MgZn4O5 (I4/m)
functional: HSE06
calculated Eg^dir: 4.31 eV
experimental value: Zn0.8Mg0.2O (alloy, Fm-3m): smallest direct gap 4.73 eV (film, abstract says band gap)

samarium bismuth telluride (Sm₂BiTe) (R3̄m)
functional: r2SCAN
formation energy per atom: -1.43 eV per atom

Sb₄O₄BrF₃ (P2₁/m)
functional: r²SCAN+rVV10 with the gap of HSE06, with independent particles
film extinction coefficient at 193 nm: 1.18
n_film(193 nm): 2.28

Li5AgTa2Te8 (I-4m2)
functional: r2SCAN
average volume per atom: 35.8 Å³ per atom

Tl₃InSb₂Te₂Se₄ (P3m1), (011̄4) surface
functional: r2SCAN
surface formation energy: 0.20 J m⁻²

ZnBeSi2N4 (Pc)
functional: HSE06
average volume per atom: 9.3 Å³ per atom

Na2CoF4 (Pbam), (021) surface
functional: r2SCAN
surface formation energy: 0.67 J m⁻²

Li12Mg4Pd5Ge5Te3 (R3m)
functional: r²SCAN+rVV10
net magnetic moment μ: 0.00 μB per atom

V₂CSb (P6₃/mmc)
functional: r2SCAN
average volume per atom: 13.6 Å³ per atom

AlNb3O6 (P6322)
functional: r²SCANh
static relative permittivity: 13.0

Be2SeS (Pmn21)
functional: r²SCAN+rVV10
average volume per atom: 15.7 Å³ per atom

Ba₃SiO (P6₃/m)
functional: HSEsol, of the electrons alone, at long wavelengths
refr. index: 3.391
birefringence magnitude: 0.498

niobium boride (NbB₄) (P6₃/mmc), start: r²SCAN
functional: G0W0@r²SCAN
G0W0 quasiparticle lifetime of electrons 2 eV above the Fermi level: 8.7 fs
G0W0 electron inelastic mean free path at 2 eV: 6.2 nm
quasihole lifetime at 2 eV from one-shot GW: 5.5 fs
inelastic scattering length of holes at 2 eV in the G0W0 approximation: 3.7 nm
G0W0 electron inelastic mean free path at 5 eV: 1.4 nm

Ag₃SnGe₃SiP₆ (I222), (0 0 1) surface
functional: r²SCAN+rVV10
E_vac − EF: 4.68 eV

nickel sesquioxide (R3̄), double counting: following, bands: r2scan, kelvin: 600, wavelength: 633
functional: r²SCAN+DMFT at 600 K with a U on the anions, paramagnetic, at long wavelengths
zero-frequency electronic refractive index n(0) within DMFT: 3.11

Cd3Si6As8 (P4332)
functional: r²SCAN+rVV10
average volume per atom: 23.6 Å³ per atom

magnesium silver aluminum germanide (Mg₁₃Ag₁₂Al₄Ge₁₆) (I4̄3m)
functional: PBEsol
net magnetic moment μ: 0.00 μB per atom

silicon phosphide (P6̄2c)
functional: r²SCAN+rVV10
formation energy per atom: -0.16 eV per atom
experimental value: SiP (Cmc21): formation enthalpy -15 kcal/mol

Zn₇O₆S (P6₃)
functional: r2SCAN
formation energy per atom: -1.51 eV per atom

barium bismuth oxide (Ba₅Bi₆O₁₈) (C2/c)
functional: r²SCAN, for the best-conducting or the mean polarisation
Epl of the lowest plasmon mode (best-conducting or average polarization): 1.74 eV

ditantalum boride (I4/m), spin-orbit: if heavy
functional: the Boltzmann equation for a metal (r²SCAN, scaled by Ziman's formula, with PBEsol's spin-orbit correction)
phonon-limited resistivity at 77 K from the Ziman formula (r2SCAN, including any spin-orbit correction): 2.89 μΩ·cm

PbZrO3 (R3c)
functional: r²SCAN, of the electrons alone, at long wavelengths
refr. index: 2.346
birefringence magnitude: 0.053
experimental value: PbZrO3 (Pbam): refractive index 2.18 (at 589 nm, middle principal value)

cesium bismuth vanadium oxide (Cs₃Bi₂V₃O₁₂) (R3c), temperature: 300
functional: Boltzmann equation in r²SCAN
mean ratio of phonon line width to phonon frequency at room temperature (DFT-BTE, r2SCAN): 15.25 %

In₂AlAsSe₃ (P222₁)
functional: r²SCAN+rVV10
frequency of the softest optical mode at the Brillouin-zone center: 47 cm⁻¹
highest zone-centre phonon wavenumber with the longitudinal-optical (LO) correction: 446 cm⁻¹
highest principal value of the static permittivity tensor ε(0): 11.8